Calculated properties

With MS2, we obtain for NaSnO3 (P4mm) (remark: doubtful: it includes the strain energy of another functional's geometry) a formation energy from the elements of -1.17 eV per atom.

Calculations on RuNi (P-3m1) with r2SCAN meta-GGA (remark: doubtful: it includes the strain energy of another functional's geometry) yield a formation energy from the elements of 0.14 eV per atom.

With DFT (PBE), we obtain for K2LiFeH6 (P4/mmm) a formation energy from the elements of 0.00 eV per atom.

Calculations on NiAl3 (R-3m) with LAK (remark: doubtful: it includes the strain energy of another functional's geometry) yield a formation energy from the elements of -0.20 eV per atom. In the lab, NiAl3 (orthorhombic, Pnma) shows a formation enthalpy of -36 kcal/mol (298 K).

With r2SCAN meta-GGA, we obtain for GaSb3Se2Te4 (Cm) (remark: doubtful: it includes the strain energy of another functional's geometry) a formation energy from the elements of -0.19 eV per atom.

With WC, we obtain for PbCdSSe (Pmm2) a formation energy from the elements of -0.51 eV per atom.

Calculations on ZrSSe (P3m1) with DFT-LDA yield a formation energy from the elements of -1.51 eV per atom.

With PBE+D3, we obtain for Zn3PSb (Pmm2) (remark: doubtful: it includes the strain energy of another functional's geometry) a formation energy from the elements of -0.01 eV per atom.

With PBE+U, we obtain for Ba2Ni7F18 (P-1) a formation energy from the elements of -2.77 eV per atom.

With PET-OMat-S (machine-learned potential), we obtain for TiWRuNi (P4mm) a formation energy from the elements of -0.17 eV per atom.

Calculations on Al5GaP6 (P31m) with DFT (PBE) yield a formation energy from the elements of -0.60 eV per atom.

Calculations on Al4Se3S (P3m1) with DFT (PBE) (remark: doubtful: it includes the strain energy of another functional's geometry) yield a formation energy from the elements of -0.74 eV per atom.

With DFT (PBEsol), we obtain for Mg3HgSe2Te2 (Pmmm) a formation energy from the elements of -0.72 eV per atom.

Calculations on V2O5 (I4/mmm) with DFT (PBE) yield a formation energy from the elements of -2.03 eV per atom. In the lab, V2O5 (Pmmn) shows a formation enthalpy of -1551 kJ/mol (powder, 298 K, standard enthalpy quoted from the CRC Handbook).

With DFT (PBE), we obtain for HfZrTiS6 (P3m1) a formation energy from the elements of -1.13 eV per atom.

Calculations on Ca2BiTaO6 (P21/c) with SevenNet-l3i5 (machine-learned potential) yield a formation energy from the elements of -2.46 eV per atom.

With r2SCAN meta-GGA, we obtain for Ni2Cu2In3Sn (Pmm2) a formation energy from the elements of -0.01 eV per atom.

With MACE-MPA-0 (machine-learned potential), we obtain for Lu2LaAlO6 (I4/m) a formation energy from the elements of -3.09 eV per atom.

Calculations on ZrSn2GeO8 (I-4) with DFT (PBE) yield a formation energy from the elements of -2.00 eV per atom.

With PBE+U, we obtain for Rb2AuVF8 (Immm) a formation energy from the elements of -2.52 eV per atom.

Calculations on HfSnGeSiO8 (P2) with optB88-vdW (remark: doubtful: it includes the strain energy of another functional's geometry) yield a formation energy from the elements of -2.57 eV per atom.

With PET-MAD-S 1.6 (machine-learned potential), we obtain for Al2NP (Pmc21) a formation energy from the elements of -0.96 eV per atom.

Calculations on LiNbWO6 (R3) with DFT (PBE) yield a formation energy from the elements of -2.40 eV per atom.

Calculations on NiAg (R-3m) with DFT-LDA yield a formation energy from the elements of 0.31 eV per atom.

Calculations on TiNbO4 (P21/c) with SevenNet-0 (machine-learned potential) yield a formation energy from the elements of -2.62 eV per atom.

With DFT (PBE), we obtain for Rb2PtGe2 (P-3m1) a formation energy from the elements of -0.09 eV per atom.

Calculations on Lu3Sc5S (P-62m) with revPBE (remark: doubtful: it includes the strain energy of another functional's geometry) yield a formation energy from the elements of -0.37 eV per atom.

Calculations on Ga3AlN3P (P3m1) with DFT (PBEsol) yield a formation energy from the elements of -0.46 eV per atom.

Calculations on Ga5AlN6 (P3m1) with DFT (PBE) (remark: doubtful: it includes the strain energy of another functional's geometry) yield a formation energy from the elements of -0.52 eV per atom.

Calculations on ReSeTe (Pm) with r²SCAN+rVV10 (remark: doubtful: it includes the strain energy of another functional's geometry) yield a formation energy from the elements of -0.13 eV per atom.

With optB88-vdW, we obtain for WP (P-6m2) a formation energy from the elements of -0.36 eV per atom.

With WC, we obtain for La2HgGeO6 (P4/mmm) a formation energy from the elements of -2.00 eV per atom.